Computed values

Crystal	Symmetry	Case	observed	Functional	Result
2H-WSe2	P63/mmc, #194	at p = 0.5 GPa	WSe2 (P63/mmc) at ambient pressure: volume = 20.15 Å³/atom (diffraction)	DFT (LDA)	volume 19 Å³/atom
CsRbSnCl6	F-43m, #216	-	-	PET-OMat-S (machine-learned potential)	lowest optical phonon at the zone centre (negative if imaginary) 23.76 cm⁻¹